DFT results

| Formula | Space group | System | Theory | Remark | Result | lab value |
|---|---|---|---|---|---|---|
| Hg3La2Si2Zn3 | C2 | - | PBEsol | - | electronic density of states near the Fermi level (within about 0.4 eV) 0.290 states/eV per atom; polycrystalline shear modulus in the Voigt-Reuss-Hill approximation 48.12 GPa; Hill-averaged Young's modulus 121.4 GPa; maximum phonon frequency at Γ (simulation cell) 337.5 cm-1; LaZn3Si–LaHg3Si mixing energy (I4mm endmembers as reference) -17.94 meV atom⁻¹; Hill-averaged Poisson ratio 0.261 | - |
| In2GaAlP4 | Pm | -2% uniaxial strain along [010] | HSE06 | - | theoretical energy band gap 1.73 eV | unstrained Al0.25Ga0.25In0.5P (alloy, F-43m): band gap = 2.25 eV (disordered alloy, at direct-indirect crossover composition) |
| BiGa2Nb4Rh4Sb | I-4 | - | HSE06 | without LO-TO splitting | maximum zone-center phonon frequency (no LO-TO splitting) 252 cm-1 | - |
| Hf3SSe9Zr2 | P3m1 | - | r2SCAN+rVV10 | without LO-TO splitting | maximum zone-center phonon frequency (no LO-TO splitting) 303 cm-1 | - |
| YInSe3 | R3m | - | r2SCAN+D3(BJ) | - | directional harmonic mean hole mass ⟨1/m_h*⟩⁻¹ 0.559 mₑ | - |
| Hf2WAl3 | R-3m | +3% uniaxial strain along [0001] | PBEsol | - | lowest Γ-point phonon frequency excluding acoustic modes (imaginary reported as negative) 98.93 cm-1 | - |
| chalcopyrite Sb2SnZn | - | biaxially strained by +1.5% in the (110) plane, cell otherwise fixed | r2SCAN | - | mean NN distance 2.715 Å; distance from tin to the closest atom in its first coordination shell 2.854 Å; longest Sn–X distance (X = first-shell neighbor) 2.864 Å | - |
| Ta2RhSi2 | P4/mbm | - | HISS | - | electronic density of states near the Fermi level (within about 0.2 eV) 0.399 states/eV per atom | - |
| In4SSe5 | Cm | +2.4% uniaxial deformation along [010] | rVV10 | - | strain energy 3.313 meV atom⁻¹; applied uniaxial stress (σ > 0 for tension) 1.635 GPa | - |
| BaMg2P2 | P-3m1 | - | HSE06 | - | theoretical energy band gap 1.79 eV | - |
| MgO8Y4Zn | F-43m | - | HSE06 | - | longitudinal sound velocity v_l (polycrystalline) 6.756 km s⁻¹; transverse wave speed c_T in a polycrystalline solid 3.765 km s⁻¹; Debye temperature from elastic constants 514.9 K | - |
| L12 Ni3Ge | Pm-3m | - | r2SCAN | - | electronic density of states near the Fermi level (within about 0.4 eV) 0.640 states/eV per atom | - |
| FLi | - | biaxially strained by +1.6% in the (110) plane, cell otherwise fixed | DD-r2SCANH | - | theoretical min. direct gap 15.21 eV | unstrained FLi (Fm-3m): band gap = 13.6 eV (direct) |
| B19 IrW | - | biaxially strained by -0.75% in the (010) plane | SevenNet-0 (machine-learned potential) | - | average volume per atom 15.1 Å³ per atom | unstrained IrW (Pmma): volume = 14.78 Å³/atom (diffraction) |
| C4Si3Ti | Pmm2 | - | HSE06 | - | heat of formation -0.20 eV per atom | - |
| NaRhSe2 | R-3m | - | PBEsol | - | directional harmonic mean hole mass ⟨1/m_h*⟩⁻¹ 1.495 mₑ; polycrystalline shear modulus in the Voigt-Reuss-Hill approximation 28.10 GPa; Hill-averaged Young's modulus 72.63 GPa; second-order elastic constant C11 130.7 GPa; second-order elastic constant C12 45.24 GPa | - |